DFT results

With PBEsol, we obtain for CaMn2Se4 (Fd-3m) (remark: doubtful: it includes the strain energy of another functional's geometry) a heat of formation of -0.6 eV per atom. With r2SCANh, we obtain for ordered PbSe0.5Te0.5 (P3m1, trigonal) a calculated band gap of 1.8 eV. In experiments on PbSe0.5Te0.5 (alloy, Fm-3m), the band gap is 0.3 eV (300 K, optical gap). Calculations on Sr2TiRuO6 (P4/mmm, tetragonal) ((001)-plane biaxial strain: +1.5%) with LDA yield a near-Fermi-level density of states (DOS, window half-width ≈ 0.2 eV) of 0.356 states/eV per atom. With rev-vdW-DF2, we obtain for Zn2GeSe3 (P3m1, trigonal) (in the unit cell of Zn2GeS3) an avg. NN distance rNN of 2.398 angstrom and a mean distance between the Se site and its first-shell neighbors of 2.423 angstrom. With LDA, we obtain for MgAg (R-3m) a near-Fermi-level density of states (DOS, window half-width ≈ 0.2 eV) of 0.316 states/eV per atom. With r2SCAN+D4, we obtain for CaMgO4 (P21/c, monoclinic) a calculated band gap of 4.2 eV. With PBE+U, we obtain for La3GdO4Br4 (P4mm, tetragonal) an atomic volume of 24 A^3/atom. With PET-OMAD-S (machine-learned potential), we obtain for ordered Hg0.5Zn0.5Se (P3m1, trigonal) a second-order elastic constant C44 of 17.67 GPa, a νH of 0.345, a longitudinal sound velocity vl (polycrystalline) of 3.410 km s⁻¹, an aggregate shear-wave velocity VS of 1.661 km s⁻¹ and a θD from the mean sound velocity of 188.9 K.